Fe2B2O5 (space group P-1); r2SCAN0; ΔEf -2.3 eV/atom
Ca12Al14O33 (space group I-4); HSE06 (remark: the highest of several in any direction); zone-center LO phonon frequency 935 cm⁻¹
smithsonite (zinc(II) carbonate); vdW-DF3-opt2; bulk elastic modulus 128 GPa; vs observed: bulk modulus = 124 GPa
osmium(VIII) oxide (OsO4) (space group C2/c); HSE06; cell length a 9.979 Å; lattice parameter b 4.954 Å; lattice constant c 9.237 Å; angle β between lattice vectors a and c 116.34 degrees
rubidium tetrachlorocuprate(II) (Rb2CuCl4) (space group Cmce); revPBE; cell length a 16.005 Å; lattice parameter b 7.650 Å; lattice constant c 7.650 Å; vs observed: a = 15.54 Å (295 K, neutron powder diffraction, on the paper's own axes)
MnP-type nickel monosilicide; r2SCAN-L; cell volume per atom 12 A^3/atom; vs observed: volume = 12.09 Å³/atom (diffraction)
rock-salt nickel monoxide, on the r2SCAN+U structure; RPA (remark: from ferromagnetic fcc Ni and O₂ molecules); ΔEf -1.1 eV/atom; vs observed: formation enthalpy = -239.7 kJ/mol (rocksalt, 298 K)
cubic boron antimonide, on the r2SCAN structure; DD-RSH-CAM with spin-orbit coupling; calculated energy gap 1.0 eV
ZnDyCsTe3 (space group Cmcm), on the r2SCAN+rVV10 structure; B3LYP (remark: 4f levels left out); calculated Eg (direct) 2.50 eV; vs observed: band gap = 2.12 eV (orthorhombic, approximate)
LiI (space group Fm-3m); LDA; optical dielectric constant 4.48; vs observed: electronic permittivity = 3.8 (tabulated)
α-silver gallate; HSE06+D3; polycrystalline shear modulus G 47.2 GPa; polycrystalline Young's modulus E 129 GPa; Poisson coefficient ν in the isotropic approximation 0.371; single-crystal elastic constant C11 271 GPa; single-crystal elastic constant C12 94.6 GPa; single-crystal elastic constant C13 82.6 GPa
TlAsSe2 (space group P21/c); AM05; ΔEf -0.2 eV/atom
NiMn (space group P4/mmm); OFR2 (remark: in its own antiferromagnetic order); net spin moment 0.0 μB per atom
zinc-blende cuprous chloride (space group F-43m); revPBE; NAC-corrected ω_max at Γ 161 cm⁻¹; zone-center LO phonon frequency 161 cm⁻¹; vs observed: zone-centre LO phonon = 26 meV, or 210 cm⁻¹ (bulk value)
CsIO3 (space group R3m); vdW-DF2; cell volume per atom 22 A^3/atom; vs observed: volume = 20.37 Å³/atom (296 K, diffraction)
wurtzite gallium(III) nitride (space group P63mc); revTPSS; single-crystal elastic constant C33 360 GPa; single-crystal elastic constant C44 83.8 GPa; single-crystal elastic constant C66 99.3 GPa; vs observed: C33 = 398 GPa (wurtzite, single crystal, bulk), C44 = 105 GPa (wurtzite), C66 = 123 GPa (wurtzite, single crystal, bulk)